Al4P2AsSb [Cm] was studied in DFT (PBE), where its longitudinal speed of sound in a polycrystal equals 6.115 km/s, its transverse speed of sound in a polycrystal equals 3.496 km/s and its elastic Debye temperature equals 402.9 K.
Within DFT (PBEsol), Zn4Te2SeS [P-42m] is found to have a longitudinal speed of sound in a polycrystal of 4.218 km/s, a transverse speed of sound in a polycrystal of 2.248 km/s and an elastic Debye temperature of 258.4 K.
SnGeSi2O8 [C2] was studied in DFT (PBEsol), where its longitudinal speed of sound in a polycrystal equals 3.537 km/s, its transverse speed of sound in a polycrystal equals 2.522 km/s and its elastic Debye temperature equals 327.1 K.
CuNiZn2S8 [P-1] was studied in DFT (PBEsol), where its longitudinal speed of sound in a polycrystal equals 6.042 km/s, its transverse speed of sound in a polycrystal equals 3.242 km/s and its elastic Debye temperature equals 429.8 K.
As measured, PbS (Fm-3m) has a longitudinal speed of sound of 3460 m/s (NaCl type), a transverse speed of sound of 2.049 km/s (295 K, Voigt-Reuss-Hill average of measured elastic constants) and a Debye temperature of 227 K (cubic, single crystal). Within PET-OMat-S (machine-learned potential), galena (PbS) is found to have a longitudinal speed of sound in a polycrystal of 3.385 km/s, a transverse speed of sound in a polycrystal of 1.892 km/s and an elastic Debye temperature of 208.9 K.
In the lab, AlSb (F-43m) shows a longitudinal speed of sound of 4.91 km/s, a transverse speed of sound of 2.84 km/s and a Debye temperature of 292 K. Within DFT (r2SCAN), AlSb is found to have a longitudinal speed of sound in a polycrystal of 4.870 km/s, a transverse speed of sound in a polycrystal of 2.789 km/s and an elastic Debye temperature of 298.9 K.
rock-salt SnP [Fm-3m] was studied in PET-OMAD-S (machine-learned potential), where its longitudinal speed of sound in a polycrystal equals 4.781 km/s, its transverse speed of sound in a polycrystal equals 2.701 km/s and its elastic Debye temperature equals 324.6 K.
As measured, HgS (cinnabar, P3121) has a longitudinal speed of sound of 2.4 km/s and a transverse speed of sound of 1.27 km/s. As measured, HgS (phase not stated) has a Debye temperature of 152 K (calorimetric, extrapolated to 0 K). Within PET-OMAD-S (machine-learned potential), zinc-blende HgS is found to have a longitudinal speed of sound in a polycrystal of 3.175 km/s, a transverse speed of sound in a polycrystal of 1.348 km/s and an elastic Debye temperature of 154.4 K.
Within DFT (PBEsol), SnSiGe2O8 [C2] is found to have a longitudinal speed of sound in a polycrystal of 3.246 km/s, a transverse speed of sound in a polycrystal of 2.262 km/s and an elastic Debye temperature of 294.6 K.
When Pd (Fm-3m) is measured, the longitudinal speed of sound is 4540 m/s (fcc, 293 K), the transverse speed of sound is 2.005 km/s (cubic, 0 K) and the Debye temperature is 274 K (low-temperature value). Pd [Fm-3m] was studied in DFT (PBE), where its longitudinal speed of sound in a polycrystal equals 4.496 km/s, its transverse speed of sound in a polycrystal equals 1.967 km/s and its elastic Debye temperature equals 265.6 K.
Within DFT (PBE), Sc2AlRu3 [P-3m1] is found to have a longitudinal speed of sound in a polycrystal of 5.691 km/s, a transverse speed of sound in a polycrystal of 2.892 km/s and an elastic Debye temperature of 386.6 K.
When SrTiO3 (Pm-3m) is measured, the longitudinal speed of sound is 8.029 km/s (perovskite, 298 K, Hill average of single-crystal elastic constants, ultrasonic pulse), the transverse speed of sound is 4.78 km/s (perovskite structure, polycrystal) and the Debye temperature is 515 K (from heat capacity below 9 K, on a single crystal). tausonite (SrTiO3) was studied in DFT (r2SCAN), where its longitudinal speed of sound in a polycrystal equals 8.307 km/s, its transverse speed of sound in a polycrystal equals 4.893 km/s and its elastic Debye temperature equals 706.6 K.
antiperovskite Ca3SnO was studied in TPSS (remark: doubtful), where its longitudinal speed of sound in a polycrystal equals 5.626 km/s, its transverse speed of sound in a polycrystal equals 3.530 km/s and its elastic Debye temperature equals 409.3 K.
Within MACE-MPA-0 (machine-learned potential), In2Ga2AlSb3As2 [Cm] is found to have a longitudinal speed of sound in a polycrystal of 3.912 km/s, a transverse speed of sound in a polycrystal of 2.114 km/s and an elastic Debye temperature of 227.0 K.
Al6AsP3Sb2 [C2] was studied in PET-OMat-S (machine-learned potential), where its longitudinal speed of sound in a polycrystal equals 5.920 km/s, its transverse speed of sound in a polycrystal equals 3.337 km/s and its elastic Debye temperature equals 382.4 K.
InGa5P3As3 [P31m] was studied in GFN1-xTB (tight binding), where its longitudinal speed of sound in a polycrystal equals 4.863 km/s, its transverse speed of sound in a polycrystal equals 2.664 km/s and its elastic Debye temperature equals 309.2 K.